rev-vdW-DF2 gives Ga4SnS7 [Pc] a unit-cell parameter a of 7.301 Å, a lattice constant b of 6.389 Å, a unit cell dimension c of 12.488 Å and a lattice parameter β of 106.73 degrees. When it is measured, a = 7.269, b = 6.361, c = 12.408 Å (293 K, X-ray diffraction, on the paper's own axes).
RPBE predicts that CdFe2O4 spinel ferrite has a unit-cell parameter a of 8.879 Å. In the lab, it shows a = 8.69 Å (cF56).
LAK predicts that B11 ZrAg [P4/nmm] has a unit-cell parameter a of 3.543 Å and a unit cell dimension c of 6.818 Å. In experiments on ZrAg (P4/nmm), a = 3.471, c = 6.603 Å (B11).
DFT (PBE) predicts that zinc-blende gallium antimonide has a unit-cell parameter a of 6.215 Å. Experimentally, GaSb (F-43m) has a = 6.09 Å (single crystal, 300 K).